Calculated properties

compound	experiment	functional	mean atomic volume [A^3/atom]
CuAl2-type Zr2Ni	volume 18.47 Å³/atom (diffraction)	EAM (force field)	17.8
zinc blende HgSe	volume 27.98 Å³/atom (diffraction)	PET-OMat-S+D3(BJ) (machine-learned potential)	29.5